First-principles data

| crystal | symmetry | system | experiment | method | computed band gap [eV] |
|---|---|---|---|---|---|
| monoclinic Hf2S3Se | Cm | - | - | evGW0@r2SCAN | 2.58 |
| rock-salt RbF | - | -2% uniaxial strain parallel to [110] | unstrained RbF (Fm-3m): optical gap = 9.5 eV (lowest absorption peak) | WC | 5.71 |
| trigonal LaYSn2Sb2O12 | P31m | (0001) biaxial strain, ε = +0.75% | - | r2SCAN0 | 4.50 |
| tetragonal Al4BSb5 | I-4m2 | - | - | r2SCANh | 0.89 |
| tetragonal Hf4Fe3Co | P4/mmm | - | - | PBEsol+DMFT | 0.00 |
| Ag2HgSnSTe3 | Cm | +1.6% biaxial strain in the (010) plane | - | evGW@r2SCAN | 0.29 |
| In5GaAs2Sb4 | Pm | -0.5% uniaxial strain along [010] | - | HSE06 | 0.00 |
| trigonal Ni2Cu | P-3m1 | (0001) biaxial strain, ε = +1.5% | - | PBEsol | 0.00 |